Simulation summary

[GGA-PBEsol] TaIrGe (space group No. 187), lattice fixed to that of HfIrGe: calculated E_gap = 0.00 eV [measured: unstrained TaIrGe (cubic half-Heusler (LiAlSi-type), F-43m): band gap = 1.64 eV (ceramic, 300 K, UV-vis diffuse reflectance)]
[GGA-PBEsol] In5P2As3 (space group No. 119): incompressibility = 59 GPa
[PET-MAD-S 1.6 (machine-learned potential)] Cu2GeO2 (space group C2/c): cell volume per atom = 12.6 A^3/atom
[r2SCAN+SOC] TiVC (space group I-42d): density of states within about 0.4 eV of the Fermi energy = 0.520 states/eV per atom
[HISS] TaV2Mn (space group No. 71) (remark: without LO-TO splitting): top zone-centre optical mode = 356 cm^-1
[GGA-PBEsol] BiSeO (space group I4/mmm) (remark: doubtful): ⟨ε_∞⟩ = 13.26, mean long-wavelength refractive index = 3.641
[RPA@r2SCAN] CaCdO2 (space group No. 166): formation energy per atom = -2.27 eV/atom
[HSE06] SrZnGa (space group No. 194) (remark: doubtful: it relaxed to a cell whose proportions differ from the given one's by over 8%): formation energy per atom = -0.35 eV/atom
[PET-OMAD-S (machine-learned potential)] thortveitite-type In2Si2O7: cell volume per atom = 12.0 A^3/atom [measured: volume = 11.89 Å³/atom (300 K, diffraction)]
[PET-OMat-S (machine-learned potential)] RbVI6 (space group No. 12): lowest ω_opt(Γ) (< 0 if imaginary) = -26.64 cm^-1
[GGA-PBEsol] GeP2 (space group No. 205), pressure: 4 GPa: calculated E_gap = 0.00 eV
[AM05] Mg3Pd2AuGa3 (space group No. 189): formation energy per atom = -0.51 eV/atom
[PET-OMat-S (machine-learned potential)] Zr2C (space group No. 162): lowest ω_opt(Γ) (< 0 if imaginary) = 128.6 cm^-1
[LC-ωPBE] RbNa2Bi (space group No. 225): calculated E_gap = 4.04 eV
[r²SCAN] BaRhAg2 (space group No. 160): formation energy per atom = -0.10 eV/atom
[rVV10] WHfMo2S8 (space group No. 187): density of states within about 0.4 eV of the Fermi energy = 0.121 states/eV per atom
[HISS] RuCo2Ga (space group Fm-3m), on the lattice of FeCo2Ga: net spin moment = 1.36 μB per atom
[PET-OMat-S (machine-learned potential)] CsCl-type TiCo, under biaxial strain of +3% in the (110) plane, other dimensions fixed (remark: without LO-TO splitting): top zone-centre optical mode = 200 cm^-1
[LDA] MnPSe4 (space group P-1): net spin moment = 0.36 μB per atom
[HISS] VMnIn2 (space group No. 216) (remark: without LO-TO splitting): top zone-centre optical mode = 139 cm^-1
[HSE06] Ag5Cu4 (space group No. 139): density of states within about 0.2 eV of the Fermi energy = 0.233 states/eV per atom
[GGA-PBEsol] ScAgAl (space group No. 38) (remark: doubtful: it relaxed to a cell whose proportions differ from the given one's by over 8%): cell volume per atom = 18.3 A^3/atom
[rVV10] Hf4TiS6Se4 (space group No. 156), [1-100] axis strained by +1%, remaining dimensions unchanged (remark: without LO-TO splitting): top zone-centre optical mode = 313 cm^-1
[GGA-PBEsol] YScP2 (space group No. 166): elastic constant C33 = 159.9 GPa, elastic constant C44 = 80.49 GPa, ν_H = 0.233, isotropic aggregate V_P = 6.678 km/s, shear sound speed (polycrystalline) = 3.941 km/s, Debye temperature (elastic) = 479.2 K